DFT results

* O6 Si2 Zr1 (Immm, #71): PBEsol calculated smallest direct gap 2.142 eV
* C2 Hf3 N3 Zr2 (Cm, #8), biaxial ε<sub>∥</sub> = +3%, (100) plane: PET-OMAD-S (machine-learned potential) energy relative to the unstrained cell 29.84 meV/atom, mean in-plane stress, positive in tension 12.90 GPa
* S2 Se1 Te1 Zn4 (Pmm2, #25), -3% equibiaxial strain in (010), other strain components zero: TPSS (remark: doubtful) hole mass (harmonic mean over directions) 0.313 m_e
* Bi1 Cu1 O2 (P3m1, #156), at 8 GPa: mBJ calculated band gap 0.93 eV
* ordered Sn<sub>0.5</sub>Si<sub>0.5</sub>O<sub>2</sub> (F-43m, #216): PBE (remark: doubtful) hole mass (harmonic mean over directions) 2.253 m_e
* Mn1 S1 Se1 Zn1 (R3m, #160): PBEsol (remark: not the ground state) density of states within about 0.2 eV of the Fermi level 0.335 states/eV per atom, mean Fermi velocity 3.187 10⁵ m/s, spin polarisation near the Fermi level 11.69 %, largest spin moment on one atom 4.102 μB
* ordered Sn<sub>0.5</sub>Ge<sub>0.5</sub>S (R-3m, #166): PBE volume 22.4 Å³/atom
* wurtzite CdS (P6<sub>3</sub>mc, #186): r2SCAN volume 25.5 Å³/atom; vs measured: volume = 25.12 Å³/atom (diffraction)
* Al4 Tb1 Y1 (P6/mmm, #191), biaxial ε<sub>∥</sub> = -2.4%, (11-20) plane: PBEsol strain normal to the (11-20) plane 1.170 %
* Hf1 Mo1 Se1 Te3 (P3m1, #156): rev-vdW-DF2 density of states within about 0.2 eV of the Fermi level 0.306 states/eV per atom
* Pt1 S8 Sn3 (R-3m, #166), +1.6% equibiaxial strain in (0001), other strain components zero: PBEsol (remark: without LO-TO splitting) highest zone-center phonon frequency 336 cm-1
* TaW3 (R-3m): PET-OMAD-S (machine-learned potential) formation energy 0.48 eV/atom
* C2 Fe5 Si1 (Fmm2, #42): PBE formation energy 0.09 eV/atom
* ordered AlP<sub>0.25</sub>As<sub>0.75</sub> (Pmm2, #25), biaxial ε<sub>∥</sub> = +1%, (001) plane: PBEsol (remark: doubtful) mean electronic relative permittivity 9.318, long-wavelength refractive index (mean over directions) 3.053
* SiGe (R-3m), -0.5% biaxial strain in the (0001) plane: PET-MAD-S 1.6 (machine-learned potential) (remark: without LO-TO splitting) highest zone-center phonon frequency 469 cm-1; vs measured: Si0.5Ge0.5 (diamond-type random alloy, Fd-3m): highest zone-centre phonon = 490 cm⁻¹ (film, 300 K, Raman scattering)
* Mo1 Se6 Te2 W3 (P3m1, #156), biaxial ε<sub>∥</sub> = -1.5%, (0001) plane: LDA volume 20.2 Å³/atom